Simulation summary

| crystal | space group | system | method | remark | result | experiment |
|---|---|---|---|---|---|---|
| NiCo5Pd2 | P3m1 | +3% biaxial strain in the (0001) plane | LDA | - | volume 11.7 Å³/atom | - |
| orthorhombic Cr3B4 | Immm | (100) plane strained biaxially by +1.5% | PBEsol | - | density of states within about 0.2 eV of the Fermi level 0.651 states/eV per atom; energy relative to the unstrained cell 6.728 meV/atom; mean in-plane stress, positive in tension 9.796 GPa | - |
| orthorhombic AlGa3P4 | Amm2 | (001) plane strained biaxially by +0.75% | PET-OMat-S (machine-learned potential) | - | volume 21.0 Å³/atom | - |
| orthorhombic Ti4HfN5 | Immm | pressurized to 16 GPa | PBE | - | calculated band gap 0.00 eV | - |
| Mg3O2S | P-3m1 | - | WC | - | calculated smallest direct gap 0.414 eV | - |
| zinc-blende GaAs | F-43m | -4.5% uniaxial strain along [111] | GFN1-xTB (tight binding) | without LO-TO splitting | highest zone-center phonon 236 cm-1 | unstrained GaAs (F-43m): highest zone-centre phonon = 267.5 cm⁻¹ (zone-centre TO phonon) |
| Ru3Cu4Al3 | Pm | - | PET-OMAD-S (machine-learned potential) | - | volume 12.7 Å³/atom | - |
| orthorhombic Ge3SiO8 | Cmmm | - | TASK | - | calculated band gap 3.94 eV | - |
| hexagonal indium nitride | - | (10-10) plane strained biaxially by -1% | PET-OMat-S (machine-learned potential) | - | volume 15.9 Å³/atom | unstrained InN (P63mc): volume = 15.39 Å³/atom (diffraction) |
| tetragonal Cu3AsSe4 | I-42m | under uniaxial strain of +3% in the [100] direction | r2SCAN | - | lattice constant c 10.92 Å; density 5.599 g/cm³; mean distance to the nearest neighbour 2.399 Å; shortest distance from As to its first shell of neighbours 2.460 Å; longest distance from As to its first shell of neighbours 2.460 Å; mean transverse strain -1.139 % | unstrained Cu3AsSe4 (I-42m): a = 5.57, c = 10.957 Å (298 K), density = 5.61 g/cm³ |
| monoclinic Ni2Pt2GeSi3 | Pm | (001) plane strained biaxially by +1.6% | PBEsol | - | volume 13.9 Å³/atom | - |
| GeSi6C7 | I-4m2 | -3% biaxial strain in the (100) plane | PBE | - | energy relative to the unstrained cell 33.86 meV/atom; mean in-plane stress, positive in tension -17.32 GPa | - |